Simulation summary

Calculations on the gadolinium hafnium nitride Gd2HfN3 in P-3m1, No. 164 with DFT (r2SCAN) yield a volume of 14 Å^3/atom.
With r2SCAN+rVV10, we obtain for Zn3Te2Se in Imm2, No. 44 a volume of 26 Å^3/atom.
When MgTe (P63mc) is measured, the volume is 32.42 Å³/atom (diffraction). With DFT (r2SCAN), we obtain for wurtzite MgTe in P6_3mc, No. 186 a volume of 34 Å^3/atom.
With B3LYP, we obtain for Si16TeS31 in C2, No. 5 a volume of 24 Å^3/atom.
Calculations on the strontium magnesium tungsten oxide Sr2MgWO6 in Fm-3m, No. 225 with DFT (r2SCAN) yield a volume of 12 Å^3/atom.
Calculations on the gold tin selenide AuSn5Se4 in I4/mmm, No. 139 with r2SCAN+rVV10 yield a volume of 26 Å^3/atom.
With DFT (r2SCAN), we obtain for Hf23IrN12 in Pmm2 (no spin) a volume of 15 Å^3/atom.
Calculations on Ag24NbSb7S32 in Cm, No. 8 with r2SCANh yield a volume of 24 Å^3/atom.